Calculated properties

According to r2SCAN, Np₂Ce₃O₁₀ (space group R3̄m) (remark: the magnetic order is undecided) has a largest atomic moment of 2.59 μB, a magnetisation of 0.35 T and a lead of parallel spins over the best other order of 0.0 meV per magnetic atom. According to r2SCAN, MgYB (space group P3̄m1) has a largest atomic moment of 0.12 μB, a magnetisation of 0.08 T, a size of the spin polarisation at Fermi level of 0.0 % and a lead of parallel spins over the best other order of 5 meV per magnetic atom. According to r2SCAN, Cu9O8 (space group P2/m) (remark: the magnetic order is undecided) has a largest atomic moment of 0.59 μB, a magnetisation of 0.00 T, a size of the spin polarisation at Fermi level of 0.0 % and a lead of parallel spins over the best other order of -11.8 meV per magnetic atom. At the r2SCAN level, Cu₂Co₁₅Y₂ (space group R3̄m) shows a largest atomic moment of 1.91 μB, a magnetisation of 1.22 T, a size of the spin polarisation at Fermi level of 55 % and a lead of parallel spins over the best other order of 155 meV per magnetic atom. According to r2SCAN+U, MnOF (space group P4₁2₁2) has a largest atomic moment of 3.41 μB, a magnetisation of 1.44 T and a lead of parallel spins over the best other order of 11 meV per magnetic atom. At the r2SCAN level, Cr₄GeS₈ (space group F4̄3m) shows a largest atomic moment of 2.57 μB, a magnetisation of 0.00 T and a lead of parallel spins over the best other order of -17 meV per magnetic atom. At the r2SCAN level, Li4MnOCl4 (space group P-3m1) shows a largest atomic moment of 4.01 μB, a magnetisation of 0.00 T and a lead of parallel spins over the best other order of -99 meV per magnetic atom. According to r2SCAN, Co₂F₇ (space group Cm) has a largest atomic moment of 3.18 μB, a magnetisation of 0.10 T and a lead of parallel spins over the best other order of -10 meV per magnetic atom. At the r2SCAN+U level, Fe₃Mn₂F₁₅ (space group C2/c) shows a largest atomic moment of 4.08 μB, a magnetisation of 0.37 T and a lead of parallel spins over the best other order of -75 meV per magnetic atom. At the r2SCAN level, MgOsF6 (space group R-3) shows a largest atomic moment of 1.03 μB, a magnetisation of 0.23 T and a lead of parallel spins over the best other order of 0.0 meV per magnetic atom. Experiment gives V2MgO4 (tetragonally distorted spinel, I-4m2) an ordered moment of 0.47 μB (for V, neutron diffraction). According to r2SCAN+U, V₂MgO₄ (space group I4₁/a) has a largest atomic moment of 1.50 μB, a magnetisation of 0.00 T and a lead of parallel spins over the best other order of -24 meV per magnetic atom. According to r2SCAN, GaNiMn₂C (space group P4/mmm) has a largest atomic moment of 2.91 μB, a magnetisation of 0.00 T, a size of the spin polarisation at Fermi level of 0.0 % and a lead of parallel spins over the best other order of -46 meV per magnetic atom. According to PBE, Cu₂LaO₄ (space group I4₁/a) has a largest atomic moment of 0.37 μB, a magnetisation of 0.00 T, a size of the spin polarisation at Fermi level of 0.0 % and a lead of parallel spins over the best other order of -1 meV per magnetic atom. According to r2SCAN+U, KSrTiOsO6 (space group P4/nmm) has a largest atomic moment of 1.17 μB, a magnetisation of 0.00 T, a size of the spin polarisation at Fermi level of 0.0 % and a lead of parallel spins over the best other order of -176 meV per magnetic atom. At the r2SCAN+U+rVV10 level, SrFeGaO4 (space group P2/m) (remark: the magnetic order is undecided) shows a largest atomic moment of 3.98 μB, a magnetisation of 0.65 T and a lead of parallel spins over the best other order of 0.0 meV per magnetic atom. Experiment gives Cr2S3 (β, R-3) an ordered moment of 1.36 μB (for Cr, 4.2 K, Cr II site). At the r2SCAN+rVV10 level, trigonal Cr₂S₃ (remark: the magnetic order is undecided) shows a largest atomic moment of 2.63 μB, a magnetisation of 0.00 T and a lead of parallel spins over the best other order of -28 meV per magnetic atom. At the r2SCAN+U level, OsMn₂NiO₆ (space group P2₁/c) shows a largest atomic moment of 4.09 μB, a magnetisation of 1.12 T, a size of the spin polarisation at Fermi level of 82 % and a lead of parallel spins over the best other order of 7 meV per magnetic atom. At the PBE level, Pd₂Np (space group Fd3̄m) shows a largest atomic moment of 3.83 μB, a magnetisation of 0.87 T, a size of the spin polarisation at Fermi level of 87 % and a lead of parallel spins over the best other order of 11.7 meV per magnetic atom. According to r2SCAN, Zr₃Np₂Si₄ (space group P6₃/mcm) has a largest atomic moment of 3.35 μB, a magnetisation of 0.00 T, a size of the spin polarisation at Fermi level of 0.0 % and a lead of parallel spins over the best other order of -29 meV per magnetic atom. According to r2SCAN, FeNa₂TeO₆ (space group P2₁/c) has a largest atomic moment of 3.12 μB, a magnetisation of 0.00 T and a lead of parallel spins over the best other order of -56 meV per magnetic atom. According to r2SCAN+rVV10, Cu2MnTe2 (space group C2/m) has a largest atomic moment of 4.21 μB, a magnetisation of 0.00 T and a lead of parallel spins over the best other order of -288 meV per magnetic atom. At the r2SCAN+U level, Fe₇O₈ (space group Immm) shows a largest atomic moment of 3.97 μB, a magnetisation of 0.44 T and a lead of parallel spins over the best other order of -43 meV per magnetic atom. Measurements on CuLa2O4 (Cmce) find an ordered moment of 0.6 μB (for Cu, neutron diffraction). According to r2SCAN, T′-CuLa₂O₄ (space group I4/mmm) has a largest atomic moment of 0.48 μB, a magnetisation of 0.00 T and a lead of parallel spins over the best other order of -40.5 meV per magnetic atom. At the r2SCAN level, WEuO₄Cl (space group C2/m) (remark: the magnetic order is undecided) shows a largest atomic moment of 6.00 μB, a magnetisation of 0.54 T and a lead of parallel spins over the best other order of 0.0 meV per magnetic atom. According to r2SCAN+U+rVV10, Ba2Mn(HPO4)2(H2PO4)2 (space group P21/c) (remark: the magnetic order is undecided) has a largest atomic moment of 4.28 μB and a magnetisation of 0.18 T. According to r2SCAN+U, CoF4 (space group P21/c) (remark: the magnetic order is undecided) has a largest atomic moment of 2.29 μB, a magnetisation of 0.57 T and a lead of parallel spins over the best other order of 0.0 meV per magnetic atom. At the r2SCAN+rVV10 level, Co₃Se₄O₁₀Cl₂ (space group C2/m) shows a largest atomic moment of 2.54 μB, a magnetisation of 0.13 T and a lead of parallel spins over the best other order of -5 meV per magnetic atom. According to r2SCAN, Fe₂ZrSi₂ (space group Pbcm) has a largest atomic moment of 2.21 μB, a magnetisation of 0.00 T, a size of the spin polarisation at Fermi level of 0.0 % and a lead of parallel spins over the best other order of -76 meV per magnetic atom. At the r2SCAN level, NiScGeH (space group P4/nmm) shows a largest atomic moment of 0.45 μB, a magnetisation of 0.14 T, a size of the spin polarisation at Fermi level of 7 % and a lead of parallel spins over the best other order of 4 meV per magnetic atom. In the lab, ReMnSr2O6 (P21/c) shows a saturation moment per atom of 0.28 μB (double perovskite, 4.2 K, at 5 T). At the r2SCAN level, ReMnSr₂O₆ double perovskite shows a largest atomic moment of 3.88 μB, a magnetisation of 0.34 T, a size of the spin polarisation at Fermi level of 7 % and a lead of parallel spins over the best other order of 21 meV per magnetic atom. According to r2SCAN, Ti2Pd2Pb (space group P4/mbm) has a largest atomic moment of 0.39 μB, a magnetisation of 0.00 T, a size of the spin polarisation at Fermi level of 0.0 % and a lead of parallel spins over the best other order of -5 meV per magnetic atom. According to r2SCAN, CoRbO₂ (space group I4̄2d) has a largest atomic moment of 2.54 μB, a magnetisation of 0.00 T and a lead of parallel spins over the best other order of -287 meV per magnetic atom.